First-principles data

Compound, Symmetry, System, Method, Calculated smallest direct gap [eV], lab value
monoclinic Cs2BaZn2Te4, C2/m, -, BEEF-vdW, 1.252, -
NaBiS2, I41/amd, +0.5% uniaxial strain along [110], HSE06@PBE, 1.260, "NaBiS2 (alloy, Fm-3m): band gap = 1.4 eV (nanostructure, optical absorption)"